Simulation summary

[Boltzmann equation in PET-MAD, on a structure that the potential relaxed and DFT didn't] CaO5Si2 in #55, temperature: 300: average lattice thermal conductivity at 300 K from the Boltzmann transport equation with a machine-learned potential = 13.74 W/(m·K), MLIP-BTE lattice thermal conductivity κL in the best-conducting direction at 300 K = 14.83 W/(m·K), lowest directional lattice thermal conductivity at 300 K from the Boltzmann transport equation with a machine-learning interatomic potential = 12.08 W/(m·K), ratio of maximum to minimum directional lattice thermal conductivity at 300 K from the Boltzmann transport equation with a machine learning interatomic potential = 1.23, MLIP-BTE average κ_lat at 300 K with no isotope scattering = 13.88 W/(m·K), avg. phonon linewidth/frequency (300 K, BTE, ML potential) = 0.99 %
[r²SCAN] Y-Au compound YAu in #63, (101) surface: E_vac − EF = 3.36 eV
[HSE06] BrO4Pr3 in #63 (remark: 4f levels left out): computed direct band gap = 5.25 eV, computed band gap including spin-orbit coupling = 5.24 eV
[r²SCAN+U] MgVO3 in Cmcm: atomic volume = 13.9 A^3/atom [experiment: MgVO3 (Cmmm): volume 13.88 Å³/atom (diffraction)]
[r²SCAN+rVV10 with the gap of HSE06, with independent particles] GeS2Sr2Te2 in #11: extinction coefficient k of the film at 248 nm = 1.43, 248 nm refractive index (RI) of the film = 3.02
[r²SCAN] titanium platinum carbide Ti3PtC2 in #194: formation energy per atom = -0.96 eV per atom
[r²SCAN+U] BiMn2O6 in P-31m: mean free path at which the normalized cumulative κph reaches 0.5 at 300 K in r²SCAN+U BTE calculations = 48.6 nm, four-phonon scattering fraction for heat-carrying modes at 300 K from the Boltzmann transport equation with r2SCAN+U = 6.4 %
[r²SCAN] Y3Te2 in Pnma: shear modulus of elasticity = 38 GPa, modulus of elasticity = 97 GPa
[r²SCAN] Ba3CF7O3Sc in #63: atomic volume = 15.4 A^3/atom [experiment: volume 15.43 Å³/atom (diffraction)]
[r²SCAN] Ba-Zn-In compound Ba3ZnIn in #26: density = 4.60 g/cm^3, decomposition energy (negative if stable) = 65 meV atom⁻¹, energy of cohesion = 2.27 eV per atom, total DOS at the Fermi energy = 0.89 per eV per atom
[r²SCAN+U] magnesium vanadium oxide Mg6VO8 in #139: shear modulus of elasticity = 107 GPa, modulus of elasticity = 259 GPa
[r²SCAN] YPd2Al in P63/mmc: bulk modulus K = 113 GPa
[r²SCAN] nickel indium germanide Ni3InGe2 in #191: width of the hyperbolic energy window = 0.00 eV, chroma in the L*a*b* color space = 21, lightness L* = 80, a* (CIE 1976 L*a*b*) = -1, b* = 21, minimum plasma energy over polarizations = 3.36 eV
[HSE06, on the structure from r²SCAN+U, of the electrons alone, at long wavelengths] rubidium sodium chromium oxide RbNa2CrO4 in #11: optical index n = 1.645, linear birefringence = 0.032
[HSE06] Ba2SiTe4 in #11: computed direct band gap = 1.90 eV, computed band gap including spin-orbit coupling = 1.67 eV
[phonons alone in r²SCAN, at 300 K] Tb-Pd-Al compound TbPdAl in #189: electronic mean free path ℓ at T = 300 K from r²SCAN, with any spin–orbit coupling correction included = 4.3 nm, intrinsic (phonon-limited) resistivity ρe-ph at T = 300 K (r²SCAN plus SOC correction, if any) = 38.59 uOhm cm
[HSE06] zinc titanium oxide Zn3Ti2O7 in #36: atomic volume = 10.2 A^3/atom
[r²SCAN's bands fitted to HSE06's (with spin-orbit coupling)] ilmenite-type O3SnZn in #148: HSE06 band gap of the underlying bands, including spin–orbit coupling = 3.36 eV
[strained cells' stresses (r²SCAN)] CdNa2STe in #156: longitudinal modulus used as AMSET input = 48 GPa
[r²SCAN] lithium manganese chromium oxide Li2MnCrO4 in #12: bulk modulus K = 115 GPa
[r²SCAN+rVV10] lithium barium telluride Li2BaTe2 in #164: shear modulus of elasticity = 18 GPa, modulus of elasticity = 45 GPa
[r²SCAN] Ti-Ir compound Ti4Ir3 in #2, (2-21) surface: E_surf = 1.97 J/m^2
[r²SCAN, quasi-harmonic to first order] calcium tantalum oxide Ca4Ta2O9 in #165: αV/3 at 300 K (r2SCAN) = 8.04 ×10⁻⁶ K⁻¹, r2SCAN average linear TEC in the range 300–1000 K = 9.4 ×10⁻⁶ K⁻¹, mode-averaged Grüneisen parameter at 300 K calculated with the r²SCAN functional = 1.24, (∂P/∂T)_V at 300 K (r2SCAN) = 2.97 MPa/K
[r²SCAN] AsBr2Na5S4 in #38: ion-clamped dielectric constant (r²SCAN) = 3.27
[HSE06] chalcopyrite CdSnAs2 in I-42d, temperature: 300: lattice thermal cond. κ_latt ∥ c (T = 300 K, HSE06, Boltzmann eq.) = 9.34 W/(m·K) [experiment: thermal conductivity 4 W/(m K) (chalcopyrite, 300 K)]
[r²SCAN+rVV10] calcium copper indium telluride CaCuInTe3 in #1: density = 5.51 g/cm^3, energy of cohesion = 3.49 eV per atom
[r²SCAN] Co-In compound CoIn in #191: density = 8.15 g/cm^3, decomposition energy (negative if stable) = 20 meV atom⁻¹, total DOS at the Fermi energy = 0.52 per eV per atom
[HSE06] ZnCoFe4O8 in F-43m (remark: without scattering by spins): lattice thermal conductivity along the a axis at 300 K from the Boltzmann transport equation with HSE06 = 18.89 W/(m·K), κL along b at 300 K (BTE, HSE06) = 18.89 W/(m·K), lattice thermal cond. κ_latt ∥ c (T = 300 K, HSE06, Boltzmann eq.) = 18.89 W/(m·K), HSE06-BTE average κ_lat at 300 K with no isotope scattering = 19.03 W/(m·K), BTE-calculated κ_latt in the direction of easiest heat flow at 300 K (DFT-HSE06) = 18.89 W/(m·K)
[r²SCAN] Sr-Au-Ga compound SrAu2Ga2 in #129, (112) surface: E_vac − EF = 3.60 eV
[AMSET without the carriers' screening of phonons (r²SCAN's bands fitted to HSE06's, with spin-orbit coupling)] mercury beryllium telluride HgBeTe2 in #122: AMSET hole drift mobility at T = 600 K = 25 cm²/Vs, p-type PF_max (AMSET, 600 K) = 11.4 μW/(cm K²), S (AMSET, p = 10¹⁹ cm⁻³, T = 600 K) = 358 μV/K, peak p-type ZT at 600 K with an assumed lattice thermal conductivity = 0.46, hole drift mobility along the second-best axis at T = 600 K from AMSET = 25 cm²/Vs, 1/τ_POP (holes, pure crystal, 600 K) = 139.9 per ps
[derived from AMSET without the carriers' screening of phonons (r²SCAN's bands fitted to HSE06's, with spin-orbit coupling), and from the phonons' Boltzmann equation (r²SCAN+rVV10)] Cd2S4Si in #121: dimensionless figure of merit at 600 K, optimized over hole concentration, with the phonon thermal conductivity scaled from 300 K = 0.108
[r²SCAN] Fe-Co-Cu compound Fe2CoCu in #139: shear modulus of elasticity = 71 GPa, modulus of elasticity = 188 GPa